{"formula": "CaCoNiSi2", "sg": "I-4", "xc": "SevenNet-0 (machine-learned potential)", "shear modulus (VRH average) [GPa]": 42.58, "Young's modulus (Voigt–Reuss–Hill average) [GPa]": 113.0, "maximum phonon frequency at Γ (simulation cell) [1/cm]": 355.9, "energy relative to the I-4m2 ordering [meV atom⁻¹]": -3.540, "νH": 0.327, "longitudinal sound speed in the polycrystalline material [km s⁻¹]": 5.948}
{"formula": "orthorhombic V3NiGe2Si2", "sg": "Pmm2", "xc": "r2SCAN", "calculated density [g/cm3]": 6.435, "avg. NN distance rNN [Å]": 2.478, "lattice parameter a [Å]": 2.746, "unit cell dimension b [Å]": 7.594, "length of lattice vector c [Å]": 5.110, "mean distance between the V site and its first-shell neighbors [Å]": 2.678}
{"formula": "Ca2RhPt3", "sg": "R-3m", "xc": "r2SCAN", "near-Fermi-level density of states (DOS, window half-width ≈ 0.2 eV) [states/eV per atom]": 0.366}
{"formula": "cubic Au2Pb", "sg": "Fm-3m", "xc": "PBEsol", "remark": "doubtful: the cell is unstable against strain in DFT", "elastic stiffness coefficient c11 [GPa]": 55.55, "elastic stiffness coefficient c12 [GPa]": 78.82, "elastic stiffness coefficient c44 [GPa]": -20.84}
{"formula": "orthorhombic Ca2RuPdZn", "sg": "Imm2", "xc": "vdW-DF2", "remark": "doubtful: it includes the strain energy of another functional's geometry", "heat of formation [eV per atom]": -0.54}
{"formula": "tetragonal Nb3Ru4Cu", "sg": "I4/mmm", "xc": "PET-OMat-S (machine-learned potential)", "heat of formation [eV per atom]": -0.18}
{"formula": "Cd2SnO4", "sg": "C2/m", "xc": "OFR2", "CBM effective mass [m_e]": 0.20, "lab value": "Cd2SnO4 (phase not stated): electron mass 0.36 m_e (film, 7e+20 carriers per cm³, 298 K, degenerate n-type, sputtered, from real permittivity, optical Drude analysis)"}
{"formula": "C11b Ti2Pd", "case": "uniaxial [001] strain of +1.5%", "xc": "PET-OMat-S (machine-learned potential)", "volume [Å^3/atom]": 16.2, "lab value": "unstrained Ti2Pd (I4/mmm): volume 16.00 Å³/atom (diffraction)"}
{"formula": "MgRhF6", "sg": "P3", "xc": "SevenNet-0 (machine-learned potential)", "polycrystalline shear wave velocity [km s⁻¹]": 2.368, "elastic-constant Debye temperature TD [K]": 323.2}
{"formula": "Mn2AgAl3", "sg": "P4/mmm", "case": "-3% uniaxial strain along [001]", "xc": "PET-OMat-S (machine-learned potential)", "volume [Å^3/atom]": 14.1}
{"formula": "monoclinic Ru3Cu2Co2", "sg": "C2/m", "xc": "MS1", "remark": "doubtful: it includes the strain energy of another functional's geometry", "heat of formation [eV per atom]": 0.19}
{"formula": "rhombohedral La2Fe17", "sg": "R-3m", "case": "biaxially strained by -2% in the (0001) plane", "xc": "HSE06", "net magnetization [μB per atom]": 2.33}
{"formula": "hexagonal Li3PdGa3Sn2", "sg": "P-62m", "xc": "PBEsol", "heat of formation [eV per atom]": -0.41}
{"formula": "Pt3Cu5", "sg": "P4mm", "xc": "EAM (force field)", "shear modulus (VRH average) [GPa]": 49.42, "Young's modulus (Voigt–Reuss–Hill average) [GPa]": 134.2, "elastic stiffness coefficient c11 [GPa]": 196.4, "elastic stiffness coefficient c12 [GPa]": 132.4, "elastic stiffness coefficient c13 [GPa]": 142.0, "elastic stiffness coefficient c33 [GPa]": 187.5}
{"formula": "orthorhombic VCu5", "sg": "Cmmm", "xc": "r2SCAN", "net magnetization [μB per atom]": 0.45}
{"formula": "rhombohedral V3RhGaTe8", "sg": "R3m", "xc": "SevenNet-0 (machine-learned potential)", "remark": "without LO-TO splitting", "highest Γ-point phonon frequency [1/cm]": 230}
{"formula": "Ga3TiSn2N2", "sg": "P3m1", "case": "on the lattice of Sc3TiSn2N2", "xc": "PBEsol", "near-Fermi-level density of states (DOS, window half-width ≈ 0.2 eV) [states/eV per atom]": 0.335}
{"formula": "orthorhombic Ga2AlAs3", "sg": "F222", "xc": "HSE06", "remark": "doubtful: it includes the strain energy of another functional's geometry", "heat of formation [eV per atom]": -0.03}
{"formula": "rhombohedral Pb3MgSe4", "sg": "R-3m", "case": "uniaxial [1-100] strain of +0.75%", "xc": "GFN1-xTB (tight binding)", "volume [Å^3/atom]": 24.5}
{"formula": "monoclinic Zn4TeSSe2", "sg": "Pm", "case": "ordered, space group Pm, 62% unlike pairs", "xc": "r2SCAN", "lattice parameter a [Å]": 6.620, "unit cell dimension b [Å]": 4.032, "length of lattice vector c [Å]": 6.985, "calculated density [g/cm3]": 5.158, "avg. NN distance rNN [Å]": 2.417}
{"formula": "SrAu2GeS4", "sg": "I222", "xc": "r2SCAN", "heat of formation [eV per atom]": -0.83}
{"formula": "monoclinic SbAl3N4", "sg": "Cm", "xc": "HSE06", "calculated lowest direct band-gap energy E_dir [eV]": 2.631}
{"formula": "MgHg2ZnTe4", "sg": "R3m", "case": "R3m order with 30% unlike pairs", "xc": "PET-MAD-S 1.6+D3(BJ) (machine-learned potential)", "volume [Å^3/atom]": 32.6}
{"formula": "cubic BaNi4InO7", "sg": "F-43m", "xc": "MACE-MPA-0 (machine-learned potential)", "elastic stiffness coefficient c11 [GPa]": 105.4, "elastic stiffness coefficient c12 [GPa]": 79.95, "elastic stiffness coefficient c44 [GPa]": -48.72}
{"formula": "hexagonal CoNiPt2", "sg": "P-6m2", "xc": "EAM (force field)", "volume [Å^3/atom]": 12.6}
{"formula": "monoclinic CsK2Ag3C6", "sg": "C2/m", "xc": "r2SCAN", "heat of formation [eV per atom]": 0.27}
{"formula": "monoclinic NiFe2Se4", "sg": "C2/m", "case": "biaxially strained by -0.75% in the (001) plane", "xc": "PBEsol", "net magnetization [μB per atom]": 0.18}
{"formula": "monoclinic Ag2ZnSiO4", "sg": "C2/m", "xc": "PBEsol", "calculated lowest direct band-gap energy E_dir [eV]": 1.105}
{"formula": "CrMoIr2", "sg": "P2/m", "xc": "OFR2", "heat of formation [eV per atom]": -0.23}
{"formula": "monoclinic C3BrN", "sg": "P21/m", "case": "at 2 GPa", "xc": "HSE06+D3", "CBM effective mass [m_e]": 0.85}
{"formula": "monoclinic Na4Y2ScInSe8", "sg": "C2/m", "xc": "r2SCAN", "calculated E_gap [eV]": 0.94}
{"formula": "Zr3TaAl2C2", "sg": "P-3m1", "xc": "PET-MAD-S 1.6 (machine-learned potential)", "volume [Å^3/atom]": 16.6}